Computed values

Sr₂Y₂N₃ (R-3m, rhombohedral)
functional: DFT (r2SCAN)
volume: 20 Å³/atom

CdZnSbAs (P212121)
functional: DFT (r2SCAN)
volume: 26 Å³/atom

K2Sc2Se3 (R-3m)
functional: DFT (r2SCAN)
volume: 29 Å³/atom

OsVO₄ (Cmmm, orthorhombic)
functional: r2SCAN+U
volume: 10 Å³/atom

Bi₂CrRhO₆ (R3, rhombohedral)
functional: r2SCAN+U
volume: 12 Å³/atom

Tb₃Ge₂ReO₁₂ (C2/c, monoclinic)
functional: DFT (r2SCAN)
volume: 12 Å³/atom

rock-salt LaTe
functional: DFT-PBEsol
volume: 33 Å³/atom
expt.: volume 33.11 Å³/atom (diffraction)

YFeO3 (R3c)
functional: r2SCAN+U
volume: 12 Å³/atom
expt.: YFeO3 (Pnma): volume 11.19 Å³/atom (diffraction)

Hf₂InC MAX phase (P6₃/mmc, hexagonal)
functional: DFT (r2SCAN)
volume: 18 Å³/atom

Sc2CF (P4/mmm)
functional: DFT (r2SCAN)
volume: 12 Å³/atom

CaAg2S2 (P-3m1)
functional: DFT (r2SCAN)
volume: 21 Å³/atom

Zr₂CH₂ (P-3m1, trigonal)
functional: optB86b-vdW
volume: 11 Å³/atom

Dy2Ni2Pb (P4/mbm)
functional: DFT-PBEsol
volume: 19 Å³/atom

ZnW₆O₁₂ (R-3, rhombohedral)
functional: r2SCANh
volume: 12 Å³/atom

Cd₃Sb₂O₈ (C2/m, monoclinic)
functional: DFT (r2SCAN)
volume: 14 Å³/atom

NiZnGa (Cmcm, orthorhombic)
functional: DFT (r2SCAN)
volume: 13 Å³/atom